GGA-PBE run on HfSc3N4 (hafnium scandium nitride) [#221], uniaxial strain ε = -1.5% along [001] finished: lowest optical phonon at the zone centre (negative if imaginary) = 191.2 cm⁻¹
PET-OMAD-S (machine-learned potential) run on Co2PtPdSi2 (cobalt platinum palladium silicide) [#115], uniaxial strain ε = +1.5% along [001] finished: volume = 13.4 Å³/atom
r2SCAN meta-GGA run on C54 TiSi2 [Fddd], at 6 GPa finished: volume = 13.5 Å³/atom; vs experiment: TiSi2 (Fddd) at ambient pressure: volume 14.14 Å³/atom (diffraction)
GGA-PBE run on FePd3Pb2Sb2 [Cmc21] finished: largest spin moment on one atom = 2.660 μB
rigid-ion Morse (force field) run on zincite (ZnO), (11-20) plane strained biaxially by -3% finished: volume = 11.4 Å³/atom; vs experiment: unstrained ZnO (P63mc): volume 11.90 Å³/atom (298 K, diffraction)
r2SCAN meta-GGA run on TiNbN2 [P4/mmm] finished: density of states within about 0.4 eV of the Fermi level = 0.455 states/eV per atom
HSE06@PBE run on Ga2Al3P2As3 [#44], (100) plane strained biaxially by -2% finished: computed band gap = 1.85 eV
GLLB-SC run on Cu2InAlSe4 [P-3m1], +2.25% uniaxial strain along [11-20], other dimensions held finished: mean electron mass = 0.15 m_e
PBE+D3(BJ) run on TaMoSe4 [Pmmn] finished: volume = 20.4 Å³/atom
PBE+U run on Li2CdVF7 (lithium cadmium vanadium fluoride) [#74] finished: energy of formation = -2.93 eV/atom
GGA-PBEsol run on Ba2ZrTiO6 (barium zirconium titanium oxide) [#99], (001) plane strained biaxially by +3% (remark: doubtful) finished: birefringence (extraordinary less ordinary index) = -0.065
DFT-LDA run on GeSi11 [C2], +2.25% shear strain between [100] and [010] (remark: doubtful: the gap is so narrow that the bands may be inverted) finished: hole mass (harmonic mean over directions) = 0.218 m_e